## GaBNP in #187, -1% biaxial strain parallel to (0001)
PET-OMat-S+D3(BJ) (machine-learned potential) results
remark: without LO-TO splitting
maximum zone-center phonon frequency (no LO-TO splitting): 1007 cm^-1

## rock-salt ZnO in #225, +2% uniaxial strain parallel to [110]
SevenNet-l3i5+D3(BJ) (machine-learned potential) results
remark: without LO-TO splitting
maximum zone-center phonon frequency (no LO-TO splitting): 253 cm^-1
experiment: unstrained ZnO (P63mc): highest zone-centre phonon = 551.7 cm⁻¹ (single crystal, 10 K, inelastic neutron scattering)

## CdHgCa2S4 in P3m1
revPBE results
calculated Eg (direct): 0.974 eV

## ordered W0.5Mo0.5Te2, freestanding sheet, +2% in-plane biaxial strain
PBE results
CBM effective mass: 0.38 mₑ

## LiSbO2 in #15
PBEsol results
average volume per atom: 12.4 Å³ per atom

## Ag6InSi in P4/mmm
PBEsol results
average volume per atom: 16.9 Å³ per atom

## BiSbTe in #156
PBEsol results
length of lattice vector a: 4.374 Å
cell parameter along the c axis: 17.51 Å
ρ: 7.871 g/cm³
average nearest-neighbour interatomic distance: 3.029 Å
shortest Sb nearest-neighbour distance: 2.985 Å
d_max from Sb to its first coordination shell: 3.161 Å

## Ge3SiO8 in R-3
r2SCAN+D3(BJ) results
CBM effective mass: 0.24 mₑ

## ordered Sn0.25Ge0.75Se0.5Te0.5 in #6
rev-vdW-DF2 results
length of lattice vector a: 4.288 Å
b: 4.147 Å
cell parameter along the c axis: 12.08 Å
ρ: 5.825 g/cm³
average nearest-neighbour interatomic distance: 2.703 Å
cell angle beta (conventional cell): 95.79 degrees

## In2ScAlO4 in #164
revPBE results
K0: 115 GPa

## ordered W0.5Mo0.5NBr in #187, at p = 15 GPa
PBE+D3(BJ) results
density of states N(E) averaged over approximately EF ± 0.2 eV: 0.571 states/eV per atom

## Na3SbS3 in R3c
PET-OMAD-S (machine-learned potential) results
lowest ω_opt(Γ) (< 0 if imaginary): 62.92 cm^-1

## ordered Ge0.5Si0.5O2 in #65
r2SCAN results
average volume per atom: 8.5 Å³ per atom

## cubic Co3O4, +1.6% biaxial strain parallel to (111)
PBEsol results
magnetic moment: 0.00 μB per atom

## GeSi3 in R3m, at 0.5 GPa
PET-OMAD-S (machine-learned potential) results
remark: without LO-TO splitting
maximum zone-center phonon frequency (no LO-TO splitting): 491 cm^-1
experiment: Si0.75Ge0.25 (diamond-type random alloy, Fd-3m): highest zone-centre phonon = 502 cm⁻¹ (film, 300 K, Raman scattering)

## SnMgSiGeN4 in #8, +2% biaxial strain parallel to (001)
PBEsol results
calculated bandgap: 1.02 eV